Calculated properties

Task: estimate the r2SCAN+D3(BJ) result for Ga3AlO6 (Cm).
Answer: theoretical maximum gap around the Fermi energy 3.379 eV and theoretical energy of the lowest unoccupied state relative to the highest occupied state 3.379 eV
When Al0.5Ga1.5O3 (alloy, monoclinic beta, C2/m) is measured, the band gap is 5.15 eV (film, XPS energy loss onset).

Task: estimate the DFT (LDA) result for ordered HfS$_{1.5}$Se$_{0.5}$ (P3m1, #156).
Answer: theoretical maximum gap around the Fermi energy 0.513 eV and theoretical energy of the lowest unoccupied state relative to the highest occupied state 0.513 eV

Task: estimate the HSE03 result for HfSiC$_2$ (P1, #1).
Answer: theoretical maximum gap around the Fermi energy 1.284 eV and theoretical energy of the lowest unoccupied state relative to the highest occupied state 1.284 eV

Task: estimate the DFT-HSE06 result for a neutral vacancy on the titanium sublattice in SnTiCd$_2$O$_6$ (R3, #146) (40-atom simulation cell).
Answer: theoretical maximum gap around the Fermi energy 1.547 eV, theoretical energy of the lowest unoccupied state relative to the highest occupied state 0.395 eV, net spin magnetic moment per cell 4 μB and maximum site-projected spin moment 0.675 μB

Q: What does DFT-PBEsol give for Li substituting for Mg in MgZnSi2O6 (R3) (1 in 4)?
A: The theoretical maximum gap around the Fermi energy is 4.646 eV and the theoretical energy of the lowest unoccupied state relative to the highest occupied state is 0.000 eV.

Q: What does HSEsol give for a copper-on-zinc substitution in body-centered tetragonal zinc(II) oxide (Cu doping level: 25%)?
A: The theoretical maximum gap around the Fermi energy is 1.464 eV, the theoretical energy of the lowest unoccupied state relative to the highest occupied state is 1.464 eV, the net spin magnetic moment per cell is 0.999 μB and the maximum site-projected spin moment is 0.806 μB.
Experimentally, undoped ZnO (P63mc) has a band gap of 3.2 eV (300 K).

Task: estimate the HSEsol result for Ga3Al3P5As (P1).
Answer: theoretical maximum gap around the Fermi energy 2.152 eV and theoretical energy of the lowest unoccupied state relative to the highest occupied state 2.152 eV

Q: What does PBE+D3(BJ) give for ordered Cd$_{0.5}$Mg$_{0.5}$Te (P3m1, #156)?
A: The theoretical maximum gap around the Fermi energy is 1.392 eV and the theoretical energy of the lowest unoccupied state relative to the highest occupied state is 1.392 eV.

Q: What does DFT-r2SCAN give for a neutral vacancy on the oxygen sublattice (next to 1 Ti and 1 Zr) in PZT 50/50 (Pb$_2$ZrTiO$_6$) (Pmm2, #25) (30-atom simulation cell)?
A: The theoretical maximum gap around the Fermi energy is 1.334 eV and the theoretical energy of the lowest unoccupied state relative to the highest occupied state is 1.014 eV.

Task: estimate the HSE06@PBE result for a neutral zinc antisite on the selenium site in ordered ZnTe$_{0.25}$Se$_{0.75}$ (P$\bar{4}$3m, #215) (32-atom simulation cell).
Answer: theoretical maximum gap around the Fermi energy 1.665 eV and theoretical energy of the lowest unoccupied state relative to the highest occupied state 1.665 eV

Q: What does HSE06@PBE give for a neutral In-on-Ga antisite (site 2 of 2) in In3GaSe4 (P3m1) (48-atom cell)?
A: The theoretical maximum gap around the Fermi energy is 0.933 eV and the theoretical energy of the lowest unoccupied state relative to the highest occupied state is 0.933 eV.

Q: What does DFT-PBE give for Ge substituting for As (next to 1 Al and 3 In) in In3Al4P5As2 (P1) (1 in 4)?
A: The theoretical maximum gap around the Fermi energy is 0.630 eV and the theoretical energy of the lowest unoccupied state relative to the highest occupied state is 0.000 eV.

Task: estimate the PBE0@PBE result for a neutral aluminum antisite on the gallium site (next to 4 P) in Al$_2$Ga$_2$P$_3$As (R3m, #160) (32-atom simulation cell).
Answer: theoretical maximum gap around the Fermi energy 2.720 eV and theoretical energy of the lowest unoccupied state relative to the highest occupied state 2.720 eV

Q: What does DFT-r2SCAN give for a cadmium-on-scandium substitution in Al$_3$ScO$_6$ (R3, #146) (1/4 substitution)?
A: The theoretical maximum gap around the Fermi energy is 5.250 eV and the theoretical energy of the lowest unoccupied state relative to the highest occupied state is 0.000 eV.

Task: estimate the DFT-PBE result for a zinc-on-aluminum substitution in wurtzite aluminum arsenide (P6$_3$mc, #186) (1/18 substitution).
Answer: theoretical maximum gap around the Fermi energy 1.607 eV and theoretical energy of the lowest unoccupied state relative to the highest occupied state 0.000 eV
As measured, undoped AlAs (zinc blende, F-43m) has a band gap of 2.2 eV (300 K).

Task: estimate the DFT-PBEsol result for a bismuth-on-sulfur substitution in antifluorite potassium sulphide (1/8 substitution).
Answer: theoretical maximum gap around the Fermi energy 1.082 eV and theoretical energy of the lowest unoccupied state relative to the highest occupied state 0.000 eV

Q: What does HSE06@PBE give for a neutral vacancy on the selenium sublattice (site 7 of 7) in MoW$_3$SSe$_7$ (P3m1, #156) (36-atom simulation cell)?
A: The theoretical maximum gap around the Fermi energy is 1.125 eV and the theoretical energy of the lowest unoccupied state relative to the highest occupied state is 1.125 eV.

Task: estimate the mBJ result for the neutral hydrogen interstitial in willemite-II silicon nitride (28-atom simulation cell).
Answer: theoretical maximum gap around the Fermi energy 5.275 eV and theoretical energy of the lowest unoccupied state relative to the highest occupied state 0.000 eV
When undoped Si3N4 (amorphous) is measured, the band gap is 5.0 eV (approximate value).

Task: estimate the DFT-PBEsol result for a tellurium-on-arsenic substitution (site 1 of 3) in ordered GaP$_{0.25}$As$_{0.75}$ (R3m, #160) (Te doping level: 8.33%).
Answer: theoretical maximum gap around the Fermi energy 0.559 eV and theoretical energy of the lowest unoccupied state relative to the highest occupied state 0.000 eV
As measured, GaP0.25As0.75 (alloy, F-43m) has a band gap of 1.72 eV (film, photoluminescence).

Task: estimate the DFT (LDA) result for a neutral vacancy on the barium sublattice in rocksalt barium telluride (32-atom simulation cell).
Answer: theoretical maximum gap around the Fermi energy 1.460 eV and theoretical energy of the lowest unoccupied state relative to the highest occupied state 0.000 eV

Task: estimate the PBE+D2 result for a neutral Ge vacancy (site 2 of 2) in Ge3Si3N8 (C2) (28-atom cell).
Answer: theoretical maximum gap around the Fermi energy 2.132 eV and theoretical energy of the lowest unoccupied state relative to the highest occupied state 0.000 eV

Q: What does PBE+D3(BJ) give for a neutral In-on-Al antisite in InGaAl2N4 (P-42m) (32-atom cell)?
A: The theoretical maximum gap around the Fermi energy is 1.716 eV and the theoretical energy of the lowest unoccupied state relative to the highest occupied state is 1.716 eV.

Task: estimate the DFT (LDA) result for a neutral vacancy on the magnesium sublattice in MgKP (P4/nmm, #129) (24-atom simulation cell) (remark: doubtful).
Answer: theoretical maximum gap around the Fermi energy 1.565 eV

Task: estimate the BLYP result for a carbon-on-nitrogen substitution in gamma-germanium(IV) nitride (Fd$\bar{3}$m, #227) (1/16 substitution).
Answer: theoretical maximum gap around the Fermi energy 1.557 eV and theoretical energy of the lowest unoccupied state relative to the highest occupied state 0.000 eV